Q: What does PBEsol give for a neutral Li-on-Ta antisite in Li2TaNbO6 (space group R3) (40-atom cell)?
A: The computed widest gap near the Fermi level is 2.792 eV and the computed gap between filled and empty levels is 0.000 eV.

When CoAl2O4 (Fd-3m) is measured, the ordered moment is 1.9 μB (spinel, for Co, 3 K, neutron powder diffraction).
Task: estimate the mBJ result for cobalt(II) aluminate spinel.
Answer: largest spin moment on one atom 2.764 μB

Task: estimate the PBEsol result for the (11-20) surface of MgCdZn2O4 (space group P3m1) (8.3 Å film).
Answer: surface energy 0.94 J/m²

Q: What does PBEsol give for ZrTi2PtSi4 (space group Pm)?
A: The density of states within about 0.4 eV of the Fermi level is 0.584 states/eV per atom.

Q: What does PBE give for SnGe2Si21 (space group Cmm2) (remark: doubtful: the gap is so narrow that the bands may be inverted)?
A: The electron effective mass is 0.20 electron masses.

Measurements on Ti (phase not stated) find a mean surface energy of 1.69 J/m² (solid-vapor, at the melting point).
Q: What does PBEsol give for the (001) surface of fcc titanium (8.2 Å film)?
A: The surface energy is 1.80 J/m².

Q: What does PBE give for Hf2Ti4SiGeO16 (space group I222)?
A: The volume is 11.9 Å³ per atom.

Q: What does PBE give for Hf6ZrTiC2N6 (space group Pm)?
A: The lattice constant a is 5.586 Å, the lattice constant b is 3.222 Å and the lattice constant c is 10.65 Å.